DFT (LDA) predicts that rhombohedral InScO3 [R3c] has a CBM effective mass of 0.40 mₑ. In the lab, unstrained KF (NaCl structure, Fm-3m) shows a band gap of 10.72 eV. DFT-r2SCAN gives B1 potassium fluoride (+1.2% biaxial strain parallel to (111)) a calculated smallest direct gap of 6.502 eV. In the lab, Si (Fd-3m) shows a shear modulus of 66.2 GPa and a Young's modulus of 170 GPa (single crystal, bulk value). In the lab, Si (cubic, Fd-3m) shows a Knoop hardness of 1150 kgf/mm², or 11.28 GPa (298 K). In the lab, Si (diamond, Fd-3m) shows a Poisson's ratio of 0.22 (single crystal). DFT-r2SCAN predicts that 2H-elemental silicon has a Hill-averaged shear modulus GH of 68.43 GPa, an E_VRH of 166.3 GPa, an energy relative to the diamond cubic phase of 13.32 meV per atom, a Poisson's ratio (Voigt–Reuss–Hill average) of 0.215 and a Vickers hardness (empirical model) of 10.33 GPa. CHGNet 0.3.0 (machine-learned potential) gives PbZrO3 [Pm-3m] (on the lattice of PbTiO3) a lowest optical phonon frequency at Γ (imaginary shown as negative) of -255.1 1/cm. HSE06@PBE gives monoclinic ordered Hf0.5Zr0.5O2 [Pc] a calculated smallest direct gap of 6.251 eV. DFT-PBE gives Nb2FeCo3 [P63/mmc] a formation energy from the elements of -0.2 eV/atom. As measured, unstrained NiAs2 (β, rammelsbergite, marcasite type, Pnnm) has a band gap of 0.05 eV (ceramic, approximate thermal gap from 400-500 K data, sintered sample, resistivity versus temperature). HSE03 gives cubic nickel diarsenide [Pa-3] (using the PtAs2 cell parameters) a calculated band gap of 0.0 eV. PET-MAD-S 1.6+D3(BJ) (machine-learned potential) gives ScGaZnO4 [R3m] (on the lattice of InGaZnO4) a lowest optical phonon frequency at Γ (imaginary shown as negative) of 104.0 1/cm. DFT-PBEsol predicts that orthorhombic Ga5PAs2Sb2 [Imm2] (remark: doubtful: it includes the strain energy of another functional's geometry) has a formation energy from the elements of -0.2 eV/atom. DFT-PBE gives hexagonal CrGaP [P-62m] (using the TiCrP cell parameters) an electronic density of states near the Fermi level (within about 0.2 eV) of 0.738 states/eV per atom. DFT-PBE gives rhombohedral SbFeNi2O6 [R3] (+1% biaxial strain parallel to (0001)) (remark: doubtful) a net magnetic moment μ of 0.5 μB/atom. Experimentally, unstrained CuZn2GaS4 (I-42m) has a volume of 19.03 Å³/atom (299 K, diffraction). DFT-PBEsol predicts that CuZn2GaS4 [I-42m] (-1% uniaxial strain along [001]) has an atomic volume of 19 A^3/atom. DFT-r2SCAN predicts that cubic Ni7Hf4Ge6 [Im-3m] (+1.6% axial strain in the [001] direction) has an electronic density of states near the Fermi level (within about 0.4 eV) of 0.721 states/eV per atom, a ΔE vs. the undeformed cell of 1.675 meV per atom and a uniaxial stress σ (positive in tension) of 2.510 GPa. Experiment gives unstrained MgSnN2 (alloy, Fm-3m) a band gap of 2.3 eV. PBE+D3 gives MgSnN2 [R3m] (on the lattice of MgGeN2) a calculated smallest direct gap of 0.228 eV. DFT-PBE predicts that Ru4Ir [P-3m1] (-0.5% uniaxial strain along [0001]) has an electronic density of states near the Fermi level (within about 0.2 eV) of 0.833 states/eV per atom, a ΔE vs. the undeformed cell of 0.659 meV per atom and a uniaxial stress σ (positive in tension) of -2.929 GPa. MACE-MPA-0 (machine-learned potential) gives monoclinic BiCu4LiO4 [C2] a lowest optical phonon frequency at Γ (imaginary shown as negative) of 59.50 1/cm. PET-OMat-S (machine-learned potential) gives NbMoN2 [P-3m1] an elastic tensor component C44 of 241.6 GPa, a Poisson's ratio (Voigt–Reuss–Hill average) of 0.249, a longitudinal sound velocity vl (polycrystalline) of 8.224 km/s, a polycrystalline transverse sound velocity of 4.753 km/s and a Debye temperature from elastic constants of 715.9 K. DFT-PBEsol gives a nanosheet of Ge5SiP6 (+4.8% in-plane biaxial strain) a mean nearest-neighbour distance of 2.365 Å, a thickness between the outermost atoms of 4.681 Å, a shortest center-to-vertex distance in the P coordination polyhedron of 2.276 Å and a d_max from P to its first coordination shell of 2.422 Å. DFT-PBE gives tetragonal Zr2SnBaO6 [I-42m] a density ρ of 6.066 g/cm^3, a mean nearest-neighbour distance of 2.235 Å, a lattice parameter a of 5.884 Å, a unit-cell edge length c of 8.453 Å and a ⟨d⟩ from the Sn site to its 8 NNs of 2.786 Å. DFT-HSE06 predicts that trigonal ordered Sn0.5Ge0.5 [P3m1] has a calculated band gap of 0.0 eV. DFT-PBE gives orthorhombic MnCr2B [Pnma] an atomic volume of 10 A^3/atom. DFT (LDA) predicts that trigonal Ga2MgLiGe2 [P3m1] (remark: doubtful: it includes the strain energy of another functional's geometry) has a formation energy from the elements of -0.2 eV/atom. DFT-PBE predicts that cubic Re2MoTi [Fm-3m] (using the TiMoMn2 cell parameters) has a mean nearest-neighbour distance of 2.576 Å and a ⟨d⟩ from the Re site to its 8 NNs of 2.576 Å. In the lab, unstrained SiO2 (P3121) shows a volume of 12.58 Å³/atom (diffraction). DFT-PBE predicts that orthorhombic silicon(IV) oxide [Fddd] (+1% axial strain in the [100] direction) has an atomic volume of 14 A^3/atom. DFT-PBEsol gives rhombohedral Al2B3N5 [R3m] (+3% uniaxial deformation along [0001], cell otherwise fixed) a hole effective mass (harmonic mean over directions) of 0.951 mₑ, a ΔE vs. the undeformed cell of 15.14 meV per atom and a uniaxial stress σ (positive in tension) of 20.84 GPa. PBEsol0 predicts that rhombohedral ordered SnSe0.25Te0.75 [R-3m] has a calculated smallest direct gap of 0.242 eV. Measurements on TiO2 (P42/mnm) find an electronic permittivity of 7 (rutile) and a refractive index of 2.616 (rutile, at 589 nm, lower of two principal indices). DFT (LDA) gives rutile titanium(IV) oxide [P4_2/mnm] an average high-frequency dielectric constant of 8.049 and a direction-averaged n(0) of 2.837. LDA (VWN) gives trigonal Nb2VCN2 [P-3m1] a net magnetic moment μ of 0.0 μB/atom. PBE+D4 predicts that zinc-blende InSb [F-43m] (-1% biaxial strain in the (111) plane) has a ΔE vs. the undeformed cell of 1.861 meV per atom and an average in-plane stress (σxx + σyy)/2 (tensile > 0) of -0.875 GPa. DFT-PBE predicts that rhombohedral ordered Ge0.2Si0.8 [R3m] (-1.5% axial strain in the [11-20] direction) has a calculated smallest direct gap of 1.298 eV. CHGNet 0.3.0 (machine-learned potential) predicts that tetragonal ZnAuMn2 [P4/mmm] (-1.5% axial strain in the [001] direction) has a ΔE vs. the undeformed cell of 0.586 meV per atom and a uniaxial stress σ (positive in tension) of -0.807 GPa. DFT-PBEsol gives orthorhombic VTa3Se10 [Amm2] a formation energy from the elements of -0.3 eV/atom.